DFT results

1. orthorhombic Ge3HfO8 (Immm), -1.5% uniaxial strain along [010]: DFT-PBEsol volume 10.1 Å³ per atom
2. tetragonal NbSe8Ta (P422), +0.8% biaxial strain in the (001) plane: DFT-PBE volume 23.6 Å³ per atom
3. orthorhombic NbRu2Ti (Pmma): PET-OMAD-S (machine-learned potential) volume 14.8 Å³ per atom
4. monoclinic AsNb2P3 (Cm): DFT-PBEsol volume 16.2 Å³ per atom
5. antifluorite Li2Te (Fm-3m), at 6 GPa: CHGNet 0.3.0 (machine-learned potential) volume 19.5 Å³ per atom [measured: Li2Te (Fm-3m) at ambient pressure: volume = 22.93 Å³/atom (diffraction)]
6. TiNbAl2 (Pmmm): MACE-MPA-0 (machine-learned potential) volume 16.4 Å³ per atom
7. zinc-blende AlP (F-43m): DFT-r2SCAN volume 20.6 Å³ per atom
8. brannerite-type cadmium metavanadate, +2% biaxial strain in the (010) plane: DFT-PBEsol volume 12.1 Å³ per atom [measured: unstrained CdV2O6 (C2/m): volume = 12.01 Å³/atom (diffraction)]
9. triclinic CdO4Zn3 (P1), P1 order with 42% unlike pairs: DFT-PBEsol volume 12.9 Å³ per atom
10. SnGeO3 (Amm2): DFT (LDA) volume 13.0 Å³ per atom
11. orthorhombic Bi2Sc3Ta3 (Amm2), at 2 GPa: DFT-PBE volume 20.9 Å³ per atom
12. orthorhombic Ag2Pd (Immm), at 6 GPa: EAM (force field) volume 15.4 Å³ per atom
13. orthorhombic AlB5N6 (Amm2), at 4 GPa: GFN1-xTB (tight binding) volume 8.9 Å³ per atom
14. monoclinic CO8SiSn2 (C2), +2% biaxial strain in the (100) plane: DFT-PBE volume 14.6 Å³ per atom
15. BaPt2 (Fd-3m): DFT-PBEsol volume 20.5 Å³ per atom
16. trigonal CPbSnTi (P3m1): DFT-PBE volume 21.8 Å³ per atom
17. orthorhombic N6Nb5Zr (Cmmm), at 3 GPa: DFT-r2SCAN volume 10.9 Å³ per atom
18. gamma-molybdenum monocarbide (P-6m2): PET-MAD-S 1.6 (machine-learned potential) volume 10.4 Å³ per atom
19. Zr5Mn5Si6 (P31m): MACE-MPA-0 (machine-learned potential) volume 16.0 Å³ per atom
20. hexagonal CrN3Sr3 (P6_3/m), +3% uniaxial strain along [1-100]: DFT-PBE volume 20.2 Å³ per atom
21. cubic nickel disilicide (NiSi2) (Fm-3m): optB88-vdW volume 13.6 Å³ per atom [measured: volume = 13.17 Å³/atom (diffraction)]
22. monoclinic Ge4NiPd3 (Pm), at 2.5 GPa: RPBE volume 16.0 Å³ per atom
23. CuAu-I ordered As2GaIn (P-4m2), -0.8% biaxial strain in the (001) plane: DFT-PBEsol volume 25.2 Å³ per atom
24. hexagonal AsCaFZn (P-6m2), at 6 GPa: DFT-PBEsol volume 22.0 Å³ per atom